When hexagonal TiSiO4 (P-6m2) (+3% [1-100] uniaxial strain) is calculated with DFT (LDA), the V/N is 20.2 Å^3/atom. We ran PET-OMat-S (machine-learned potential) on trigonal AgHgClBr (P3m1) and found that its V/N is 33.0 Å^3/atom. When cubic TiGe (F-43m) is calculated with DFT (LDA), the V/N is 23.1 Å^3/atom. We ran PET-OMat-S (machine-learned potential) on tetragonal Mn2Co5Pt (P4/mmm) and found that its V/N is 11.4 Å^3/atom. When orthorhombic TiCo2NiSi2 (Pmc2_1) is calculated with DFT-PBEsol, the V/N is 11.4 Å^3/atom. When Sr2ZrSnO6 (I4/m) is calculated with DFT-r2SCAN, the V/N is 13.6 Å^3/atom. When trigonal CaFe2PAs (P3m1) (external pressure of 4 GPa) is calculated with DFT (LDA), the V/N is 15.4 Å^3/atom. When monoclinic SrTiGeO5 (P2_1/c) is calculated with MACE-MPA-0+D3(BJ) (machine-learned potential), the V/N is 12.9 Å^3/atom. Measurements on it find a volume of 12.75 Å³/atom (diffraction). We ran SevenNet-l3i5 (machine-learned potential) on monoclinic InGaAl2O6 (Cm) (-1.5% (100) biaxial strain) and found that its V/N is 11.0 Å^3/atom. We ran DFT (LDA) on orthorhombic Ag5NiSn2 (Pmm2) (external pressure of 12 GPa) and found that its V/N is 15.4 Å^3/atom. When tetragonal Ta2Se5 (I4/mmm) is calculated with DFT-PBE, the V/N is 40.0 Å^3/atom. We ran DFT-r2SCAN on zincblende AlP and found that its V/N is 20.6 Å^3/atom. We ran PET-OMAD-S (machine-learned potential) on W3ZrO8 (P2/m) and found that its V/N is 11.4 Å^3/atom. We ran DFT-PBEsol on Cd2HgZn3Te6 (P3m1) (P3m1 order with 20% unlike pairs) and found that its V/N is 31.1 Å^3/atom. When cubic Ta2Si (Fm-3m) is calculated with DFT-PBE, the V/N is 18.4 Å^3/atom. We ran MACE-MPA-0 (machine-learned potential) on orthorhombic IrCu4Al7 (Pmmm) and found that its V/N is 16.2 Å^3/atom. When cubic GaP (Pa-3) is calculated with DFT-r2SCAN, the V/N is 18.9 Å^3/atom. Experimentally, GaP (F-43m) has a volume of 20.24 Å³/atom (diffraction). When monoclinic Y2TaNbO8 (C2) (-2.4% (010) biaxial strain) is calculated with SevenNet-l3i5 (machine-learned potential), the V/N is 12.4 Å^3/atom. When Fe3Co4Ni2Sn3 (P-3m1) is calculated with DFT-r2SCAN, the V/N is 13.3 Å^3/atom. We ran MACE-MPA-0 (machine-learned potential) on HfTiNbN3 (Cmmm) and found that its V/N is 10.8 Å^3/atom. We ran SevenNet-0 (machine-learned potential) on trigonal K2LiFeF6 (P-3m1) and found that its V/N is 15.1 Å^3/atom. We ran DFT-r2SCAN on ZnCr2O4 (Fd-3m) (+1.2% biaxial strain in the (001) plane) (remark: not the ground state) and found that its V/N is 10.4 Å^3/atom. Measurements on unstrained ZnCr2O4 (Fd-3m) find a volume of 10.32 Å³/atom (298 K, diffraction). We ran DFT-r2SCAN on β-PtO2 (-1.2% (001) biaxial strain) and found that its V/N is 10.6 Å^3/atom. When Ga4Al4N7As (Pm) (-1.6% uniaxial strain along [100]) is calculated with PET-OMat-S (machine-learned potential), the V/N is 12.3 Å^3/atom.